| Formula | Symmetry | System | expt. | Functional | Calculated Eg [eV] |
|---|---|---|---|---|---|
| Cu2HOI | Pnma | - | - | r²SCAN | 1.0 |
| TiNbAl6 | Cmmm | -0.5% uniaxial strain along [100] | - | r²SCAN | 0.0 |
| tetragonal CsAuI3 | I4/mmm | +2.4% biaxial strain in the (100) plane, other dimensions held | unstrained CsAuI3 (I4/mmm): band gap = 1.06 eV (powder, optical absorption edge) | LDA | 0.6 |
| manganese(II) telluride (MnTe) | Cmc21, orthorhombic | - | MnTe (B8, P63/mmc): optical gap = 1.3 eV | r²SCAN | 1.9 |
| S3 Sb4 Se1 Te2 | - | sheet, ΔL/L0 = +2.4% along the in-plane direction orthogonal to a shortest lattice vector, other dimensions clamped | - | HSE06@PBE | 1.0 |
| Mg2 O3 Zn1 | Immm, orthorhombic | biaxially strained by -1% in the (010) plane | - | HSE06@PBE | 4.6 |
| marcasite-type ruthenium diarsenide | - | - | optical gap = 0.8 eV (300 K, direct, approximate) | PBEsol0 | 1.7 |
| Hf1 Mg1 O6 Sn1 Zn1 | R3, rhombohedral | uniaxial strain ∥ [0001]: +2.4% | - | GW (G₀W₀@PBE) | 4.9 |
| alpha-calcium difluoride | - | biaxially strained by -0.5% in the (111) plane | unstrained CaF2 (Fm-3m): band gap = 12.2 eV | r²SCAN | 8.1 |
| wurtzite indium(III) phosphide | P63mc, hexagonal | uniaxial strain ∥ [0001]: +2.4% | InP (P63mc): band gap = 1.42 eV (nanostructure, 300 K, photoluminescence) | PBE0@PBE | 1.8 |
| ordered Hf0.75Zr0.25O2 | Pmm2, orthorhombic | external pressure of 4 GPa | - | GGA-PBEsol | 4.3 |
| ordered InP0.2As0.8 | I-4, tetragonal | uniaxial strain ∥ [100]: -3% | - | PBE+D3(BJ) | 0.0 |
| Bi2CoAlO6 | R3 | - | - | TPSS | 1.1 |
| Ca1 Cu5 | P6/mmm, hexagonal | biaxially strained by +0.5% in the (11-20) plane | - | GGA-PBE | 0.0 |
| ordered CdS0.5Se0.5 | Cm, monoclinic | Cm ordered phase, 56% dissimilar pairs | - | HSE06@PBE | 1.6 |
| Mo1 S2 Se2 Sn1 | P3m1, trigonal | - | - | HSE06+D3(BJ) | 0.0 |